Computed values

Crystal	Symmetry	System	Theory	Remark	Result	experiment
B3PAsSb	P3m1	+0.8% uniaxial strain along [0001]	DFT (r2SCAN)	-	strain energy E_s 0.906 meV/atom; σ_uniaxial (tensile > 0) 2.576 GPa	-
In-Al-Bi compound In3AlBi4	P-4m2	-	DFT (r2SCAN)	without LO-TO splitting	maximum zone-center phonon frequency (no LO-TO splitting) 276 1/cm	-
PbB2Se2S2	C2	-	DFT (r2SCAN)	-	total (electronic + ionic) dielectric constant 33.9	-
GeSn5C2	P3m1	-	DFT (PBEsol)	-	mass density 6.480 g/cm3; mean nearest-neighbor separation 2.311 angstrom; unit cell dimension a 3.442 angstrom; cell parameter along the c axis 17.24 angstrom; first-shell ⟨d⟩ at the Sn site 2.713 angstrom	-
CaMgPt2Al	I-4m2	-	DFT (PBEsol)	-	DOS within ~0.2 eV of E_F 0.392 states/eV per atom; Voigt–Reuss–Hill shear modulus 27.50 GPa; modulus of elasticity (Hill average) 75.37 GPa; elastic tensor component C11 112.8 GPa; elastic tensor component C12 76.37 GPa; elastic tensor component C13 88.13 GPa	-
magnesium orthosilicate (Mg2SiO4)	P-3m1	+1.2% uniaxial strain along [1-100]	SevenNet-l3i5 (machine-learned potential)	-	cell volume per atom 10.9 Å^3/atom	unstrained Mg2SiO4 (Pnma): volume = 10.37 Å³/atom (diffraction)
Hf-Ag-Ni-Al compound Hf2AgNi3Al2	P-4m2	-	HISS+SOC	-	DOS within ~0.2 eV of E_F 0.439 states/eV per atom	-
CuNa2PS4	I-42m	-	TASK	-	electron effective mass m* 0.66 mₑ	-
ZnLaRu2Ge2 (zinc lanthanum ruthenium germanide)	P4mm	-	DFT (r2SCAN)	-	cell volume per atom 19.4 Å^3/atom	-
BeHF	I212121	-	DFT (r2SCAN)	-	maximum zone-centre vibrational frequency of the computational cell 2068 1/cm; enthalpy of mixing ΔH_mix from the I-42d end members BeH2 and BeF2 51.46 meV/atom	-
BaLa2ZrO6	R3	-	DD-RSH-CAM	-	computed direct gap E_g,dir 7.057 eV	-
VZr3CN	Imm2	on the lattice of Ti3VCN	DFT (PBEsol)	-	lowest optical-branch frequency at the BZ center (negative for an imaginary mode) 179.8 1/cm	-
Ta-V-Co-Mo compound Ta2VCo2Mo	C2/m	-	PBEsol+SOC	-	DOS within ~0.2 eV of E_F 1.302 states/eV per atom	-
ScYCTe	P-3m1	on the lattice of YScCSe	DFT (PBEsol)	-	DOS within ~0.2 eV of E_F 0.200 states/eV per atom	-
Ta-Pd-Ni compound TaPd2Ni	P4/mmm	-3.6% biaxial strain in the (001) plane, other dimensions held	hybrid DFT (HSE06)	-	magnetic moment per atom 0.26 μ_B/atom	-
La2PtRhP2 (lanthanum platinum rhodium phosphide)	P-6m2	-	hybrid DFT (HSE06)	-	DOS within ~0.2 eV of E_F 0.213 states/eV per atom	-
W-Ru compound WRu5	P-62m	-	DFT (r2SCAN)	-	resistivity ρ at 300 K 16.2 μΩ cm	-
BaPtAs2 (barium platinum arsenide)	Cmcm	-	DFT-LDA	-	DOS within ~0.2 eV of E_F 0.354 states/eV per atom	-
Ni-Sn compound Ni5Sn	R32	-	DFT (PBEsol)	-	lowest optical-branch frequency at the BZ center (negative for an imaginary mode) 116.0 1/cm	-
Hf2Zr2O (hafnium zirconium oxide)	P-3m1	-	r²SCAN-L	-	DOS within ~0.2 eV of E_F 0.753 states/eV per atom	-
MoRbSO6	P312	-	DFT (r2SCAN)	-	magnetic moment per atom 0.11 μ_B/atom	-
CsKCdO2 (cesium potassium cadmium oxide)	C2/m	-	DFT (r2SCAN)	doubtful	average high-frequency dielectric constant 3.589; directionally averaged long-wavelength refractive index 1.895	-
Ru2FeYLa2Si6	C2	-	DFT (PBEsol)	-	heat of formation -0.75 eV atom⁻¹	-
Sr2N2Cl	C2/c	-	r²SCAN+rVV10	-	cell volume per atom 19.5 Å^3/atom	-